First-principles data

Formula  Symmetry  Functional  Formation enthalpy [eV per atom]  experiment
iron monosilicide  I-4m2, #119  r²SCAN  0.20  FeSi (P213): formation enthalpy = -76.9 kJ/mol (298 K)
Ca2NI  R-3m, #166  r²SCAN  -1.38  -
CrK2S2  Ibam, #72  r2SCAN+rVV10  -1.14  -
monoclinic Cr5Te8  -  GGA-PBE  -0.20  -
silicon(IV) oxide  Imma, #74  HSE  -2.92  SiO2 (α-tridymite): formation enthalpy = -909.06 kJ/mol (298 K)
Rh4Mn3Sb  R-3m, #166  r2SCAN+rVV10  -0.54  -
CuPtTi  I4mm, #107  r²SCAN  -0.68  -
MgY3H5  P4/nmm, #129  GGA-PBE  -0.60  -
Ca5Ni2O8  Immm  r²SCAN  -2.44  -
Ga2Co3Mn3C  P4_2/mmc, #131  r²SCAN  -0.16  -
MoGd2O4N  P-1, #2  GGA-PBE  -2.55  -
Cs2MgSe2  Ibam  HSEsol  -1.41  -
FeAl3O6  Pna21  r2SCAN+U  -2.94  -
AlMn3TlO8  R-3m, #166  r2SCAN+rVV10  -2.14  -
K2AgFeF6  Fm-3m  r²SCAN  -2.54  -
SiP2O7  P63/m  GGA-PBE  -2.27  -
VCaLiO4  Imma, #74  r2SCAN+U  -2.75  -
RhHf2  I4/mcm, #140  r²SCAN  -0.59  RhHf2 (Fd-3m): formation enthalpy = -0.693 eV per atom (give or take 0.016)
Cd3Tl2Te4  Ibam, #72  GGA-PBE  -0.35  -
N2O2CoF4  P-1, #2  r2SCAN+U+rVV10  -1.19  -
Fe4TeSe5  P1  r²SCAN  -0.26  -
VFe2O5  P-1, #2  r2SCAN+rVV10  -2.06  -
CuBS2  Pna2_1, #33  r²SCAN  -0.45  -
BeB2S4  Pc, #7  HSEsol  -0.69  -